When a (110) film of AlAs (about 14 Å thick) is calculated with PBE0@PBE, the calculated band gap is 2.14 eV.
We ran PBEsol+D3(BJ) on the (100) surface of Si5C (space group #119) (3.6 Å thick hydrogen-passivated film) and found that its calculated band gap is 0.86 eV.
When the (010) surface of SnSi2 (space group Imm2) (18.4 Å film, hydrogen-capped) is calculated with HSE06@PBE, the calculated band gap is 1.03 eV.
We ran GGA-PBEsol on the (001) surface of bismuth disulfide (space group #12) (slab thickness = 4.4 Å) and found that its calculated band gap is 1.43 eV. When bulk BiS2 (C2/m) is measured, the optical gap is 1.1 eV (at an unstated temperature, by UV-Vis-NIR spectroscopy).
We ran GGA-PBEsol on LiB2C4 (space group Amm2) and found that its calculated band gap is 0.00 eV.
When the (100) surface of GeZrO4 (space group #65) (slab thickness = 13.2 Å) is calculated with HSE06@PBE, the calculated band gap is 2.71 eV.
We ran HSE06@PBE on the (10-10) surface of NaLi2H3 (space group #164) (slab thickness = 7.9 Å) and found that its calculated band gap is 3.01 eV.
When a (110) slab of indium phosphide (roughly 8 Å in thickness, outermost P sites occupied by Sb) is calculated with LDA, the calculated band gap is 0.53 eV.
We ran LDA on a sheet of As (space group Cmce) (5 layers) and found that its calculated band gap is 0.00 eV. Experimentally, bulk As (orthorhombic, Cmce) has a band gap of 0.3 eV (approximate, electrical gap, conductivity vs temperature).
We ran GGA-PBE on the (11-20) surface of InGaAlAs3 (space group #156) (slab thickness = 8.3 Å) and found that its calculated band gap is 1.19 eV.
When the (010) surface of HZO (space group #59) (slab thickness = 8.9 Å) is calculated with PBE0@PBE, the calculated band gap is 5.62 eV.
When a nanosheet of In3GaSe4 (space group #8) (1-layer-thick film) is calculated with LDA, the calculated band gap is 1.49 eV.
We ran HSE06@PBE on the (001) surface of rock-salt strontium oxide (space group #225) (slab thickness = 10.4 Å) and found that its calculated band gap is 3.77 eV. In experiments on bulk SrO (Fm-3m), the band gap is 5.8 eV.
When the (001) surface of Ti2GeSi3 (space group #13) (slab thickness = 4.3 Å) is calculated with GGA-PBEsol, the calculated band gap is 0.00 eV.
We ran GGA-PBEsol on the (100) surface of LiFeAs (space group P4/nmm) (5.7 Å film) and found that its calculated band gap is 0.00 eV.
When GaAlO3 (space group #8) is calculated with GGA-PBE, the calculated band gap is 3.21 eV. Experimentally, GaAlO3 (alloy, R-3c) has a band gap of 6.45 eV (film, XPS energy-loss onset).